- WMo3 (Fm-3m): DFT (r2SCAN) modulus of elasticity in shear 137 GPa, Young's modulus of elasticity 354 GPa
- gamma-GaSe (R3m, #160): HSE06+D3 calculated smallest direct gap 1.81 eV, calculated band gap in the presence of spin-orbit coupling 1.71 eV, ρ 5.21 g/cc, decomposition energy ΔE_d (compound minus competing phases) -85 meV atom⁻¹; vs measured: band gap = 2.0 eV, band gap = 2.01 eV (295 K, photoluminescence peak); GaSe (hexagonal, P63/mmc): density = 5.03 g/cm³